DFT results

When Bi₂Sb₆Se₅STe₆ (Pm, no. 6) is calculated with LDA, the formation energy from the elements is -0.19 eV/atom.
When ZrCrRu₂ (P4/mmm, no. 123) is calculated with PBEsol (remark: doubtful: it includes the strain energy of another functional's geometry), the formation energy from the elements is -0.06 eV/atom.
When Hf₅N₅SO (Cm, no. 8) is calculated with SevenNet-l3i5 (machine-learned potential), the formation energy from the elements is -1.85 eV/atom.
We ran rSCAN on Na₂GeTeO₆ (R3, no. 146) (remark: doubtful: it includes the strain energy of another functional's geometry) and found that its formation energy from the elements is -1.72 eV/atom.
When chalcopyrite copper aluminum disulfide is calculated with PBEsol, the formation energy from the elements is -0.84 eV/atom.
We ran rev-vdW-DF2 on a free-standing 2D crystal of SnBiSbTe₄ (R3m, no. 160) (number of layers: 1) and found that its formation energy from the elements is -0.17 eV/atom.
When V4Sn3GeH4 (P-6m2) is calculated with MACE-MPA-0 (machine-learned potential) (remark: doubtful: it relaxed to a cell whose proportions differ from the given one's by over 8%), the formation energy from the elements is -0.07 eV/atom.
We ran LAK on SnPb₃CGe₃ (Amm2, no. 38) (remark: doubtful: it includes the strain energy of another functional's geometry) and found that its formation energy from the elements is 0.63 eV/atom.
We ran MS2 on K₂TaNbO₆ (Fm3̄m, no. 225) (remark: doubtful: it includes the strain energy of another functional's geometry) and found that its formation energy from the elements is -2.63 eV/atom.
We ran PBEsol+D3 on BiSb₃Te₆ (Cm, no. 8) (remark: doubtful: it includes the strain energy of another functional's geometry) and found that its formation energy from the elements is -0.16 eV/atom.
We ran PBE on B33 NiTi (Cmcm, no. 63) and found that its formation energy from the elements is -0.40 eV/atom. Experiment gives NiTi (B2, Pm-3m) a formation enthalpy of -67 kJ/mol.
When Li₃TlTe₃ (Pm3̄m, no. 221) is calculated with PBE, the formation energy from the elements is -0.50 eV/atom.
We ran PBEsol on Sc₂SeTe₂ (P6̄m2, no. 187) (remark: doubtful: it includes the strain energy of another functional's geometry) and found that its formation energy from the elements is -1.16 eV/atom.
When Hf₈C₅ (R3̄m, no. 166) is calculated with WC (remark: doubtful: it includes the strain energy of another functional's geometry), the formation energy from the elements is -0.83 eV/atom.
When ZrTiN (Pmn2₁, no. 31) is calculated with RPBE (remark: doubtful: it includes the strain energy of another functional's geometry), the formation energy from the elements is -1.12 eV/atom.
We ran PBE on sodium tantalate (R3c, no. 161) and found that its formation energy from the elements is -2.79 eV/atom. As measured, NaTaO3 (orthorhombic perovskite, Pnma) has a formation enthalpy of -1378 kJ/mol (powder, 298 K, oxide melt solution calorimetry with thermochemical cycle).
We ran PET-MAD-S 1.6 (machine-learned potential) on ordered Hf₀.₅Ti₀.₅S₂ (Pc, no. 7) and found that its formation energy from the elements is -1.50 eV/atom.
We ran PBE+D3(BJ) on BiBr3 (C2/m) and found that its formation energy from the elements is -0.98 eV/atom. In experiments on BiBr3 (P21/c), the formation enthalpy is -276 kJ/mol (298 K).
When a free-standing 2D crystal of BiSbSTe₂ (R3m, no. 160) (number of layers: 1) is calculated with optB86b-vdW (remark: doubtful: it includes the strain energy of another functional's geometry), the formation energy from the elements is -0.14 eV/atom.
When BaZrAl4Ge4 (P2/m) is calculated with PBE, the formation energy from the elements is -0.22 eV/atom.
We ran PBE+D3 on In6Ga6TeS2Se9 (P31m) (remark: doubtful: it includes the strain energy of another functional's geometry) and found that its formation energy from the elements is -0.55 eV/atom.
We ran PET-MAD-S 1.6 (machine-learned potential) on spinel cadmium aluminum selenide and found that its formation energy from the elements is -0.93 eV/atom.
When SrCa3Pb12 (Im-3m) is calculated with PET-OMAD-S (machine-learned potential), the formation energy from the elements is -0.37 eV/atom.
We ran PBEsol on Hf₂TiSiO₈ (I4̄m2, no. 119) and found that its formation energy from the elements is -3.21 eV/atom.
When ordered PtSi₀.₇₅Ge₀.₂₅ (Pm, no. 6) is calculated with r2SCAN+SOC (remark: doubtful: it includes the strain energy of another functional's geometry), the formation energy from the elements is -0.60 eV/atom.
When Zn₃O₂S (Imm2, no. 44) is calculated with MACE-MPA-0 (machine-learned potential), the formation energy from the elements is -1.24 eV/atom.
We ran WC on B1 potassium fluoride (remark: doubtful: it includes the strain energy of another functional's geometry) and found that its formation energy from the elements is -2.70 eV/atom. Experimentally, it has a formation enthalpy of -134.46 kcal/mol (rock-salt).
When InCu₃O₂ (R3̄m, no. 166) is calculated with PBEsol, the formation energy from the elements is -0.43 eV/atom.
When a sheet of BiSbSeTe2 (R3m) (1 layer) is calculated with PBE+D3(BJ), the formation energy from the elements is -0.16 eV/atom.
When BiAsSb2Se3Te3 (Pm) is calculated with r2SCAN+rVV10 (remark: doubtful: it includes the strain energy of another functional's geometry), the formation energy from the elements is -0.20 eV/atom.
When TiCo₃Al₂ (Pmma, no. 51) is calculated with PBE, the formation energy from the elements is -0.57 eV/atom.
When NiCuIn (P3m1, no. 156) is calculated with PBE, the formation energy from the elements is -0.02 eV/atom.